First-principles data

Formula  Space group  Theory  Atomic volume [Å3/atom]  measured
tellurantimony (Sb2Te3)  -  rev-vdW-DF2  32.7  volume = 31.97 Å³/atom (302 K, diffraction)
MgCu2-type ScNi2  -  MACE-MPA-0 (a learned potential that was trained on PBE), at its own relaxed structure and not DFT's  13.7  volume = 13.84 Å³/atom (diffraction)
C-type Sc2O3  -  vdW-DF2  12.6  volume = 11.89 Å³/atom (296 K, diffraction)
Zr5Sn3  P63/mcm, #193  vdW-DF2  24.3  -
Tl2O  R-3m, #166  HSE06  24.2  volume = 22.51 Å³/atom (diffraction)
brucite Mg(OH)2  P-3m1, #164  r2SCAN+D3  7.8  volume = 8.20 Å³/atom (diffraction)
A15 V3Ge  Pm-3n  rev-vdW-DF2  13.2  volume = 13.69 Å³/atom (diffraction)
marcasite-type RuP2  Pnnm  r2SCAN  14.6  volume = 14.42 Å³/atom (diffraction)